Simulation summary

phenanthrene (C₁₄H₁₀), at 3 gigapascals | r2SCAN+D3(BJ) | lattice parameter a 7.802 Å | length of lattice vector b 5.608 Å | unit-cell parameter c 8.907 Å | mass density 1.526 g cm⁻³ | nearest-neighbor distance averaged over all atoms 1.133 Å | shortest center-to-vertex distance in the H coordination polyhedron 1.076 Å; vs experiment: C14H10 (P21): a = 8.472, b = 6.166, c = 9.467 Å (on the paper's own axes)
K₆Na₆BiP₃ in Cm, No. 8 | PET-MAD-S 1.6 (machine-learned potential) | frequency of the lowest Γ-point optical mode (negative values denote imaginary frequencies) 52.44 cm⁻¹
Ge₂Si₃ in Imma, No. 74 | HSE06 | calculated VBM–CBM gap 1.00 eV
Mn₃Rh in P4̄m2, No. 115 | MACE-MPA-0 (machine-learned potential) | formation enthalpy -0.08 eV atom⁻¹
Zr₆GeSb₂ in P6̄2c, No. 190 | PET-MAD-S 1.6 (machine-learned potential) | GH 45.88 GPa | aggregate Young's modulus Y (VRH) 121.6 GPa | max. Γ phonon freq. (computed cell) 270.1 cm⁻¹ | ν_VRH 0.325 | aggregate compressional wave velocity VP 4.950 km/s | polycrystalline shear wave velocity 2.521 km/s
CaAuSb in P6₃mc, No. 186, (101̄0) in-plane biaxial strain of +2.4% | LDA | electronic DOS in a window of about ±0.2 eV centered on the Fermi energy 0.084 states/eV per atom
Li2ZnGeO4 in I-42m | PBEsol | electron band mass 0.37 m_e
Ta2P in Pnma | HSE06 (remark: doubtful: it includes the strain energy of another functional's geometry) | formation enthalpy -0.80 eV atom⁻¹
Au₂MnGeSe₄ in I4̄2m, No. 121 | PBEsol (remark: without LO-TO splitting) | highest phonon wavenumber at q = 0 (without LO–TO splitting) 232 cm⁻¹
Ga₂SeS in P2/m, No. 10, uniaxially strained by -1% along [010] | PBEsol | longest Ga bond length in the first coordination shell 2.523 Å | strain averaged over the two transverse directions 0.394 %
Ba₃Al₂O₆ in I4/mmm, No. 139 | r2SCANh | threshold energy for strong absorption (10 per micrometer) 5.190 eV | reflectance R at λ = 589 nm 10.14 % | refractive index n (λ = 589 nm) 1.935 | optical constant k at λ = 589 nm 0.000 | refractive index n (λ = 193 nm) 2.199 | optical constant k at λ = 193 nm 0.293; vs experiment: Ba3Al2O6 (Pa-3): refractive index 1.735 (at 589 nm)
InPt5Pd2 in I4/mmm | r2SCAN | formation enthalpy -0.24 eV atom⁻¹
In₅Ga₃Bi₈ in C2/m, No. 12 | HSE06 | calculated VBM–CBM gap 0.00 eV
Co3Ni in P4/mmm | EAM (force field) | bulk modulus K 178 GPa
TiPt₇ in P6̄m2, No. 187 | r2SCAN | average volume per atom 15.3 A^3/atom
chalcopyrite-type CuPN₂, +1.6% biaxial (100) strain at constant perpendicular cell length | GW (G₀W₀@HSE06) | calculated direct gap Eg,dir 3.747 eV